We ran PET-OMAD-S (machine-learned potential) on YGaAlN₃ in #1 and found that its shear modulus (Hill average) is 67.65 GPa, its Young's modulus (Hill average) is 178.1 GPa, its highest zone-centre vibration of the computed cell is 743.9 cm⁻¹ and its energy relative to the Cc order is 1.279 meV/atom. When SrFeO₂ in #123 is calculated with r2SCAN, the volume is 13.7 Å³/atom. In the lab, it shows a volume of 13.84 Å³/atom (diffraction).